Benchmark for C6H3OP (Pnma)

Volume
- calculated, r²SCAN+rVV10: 13.49 Å³/atom
- measured: 14.24 Å³/atom (100 K, diffraction)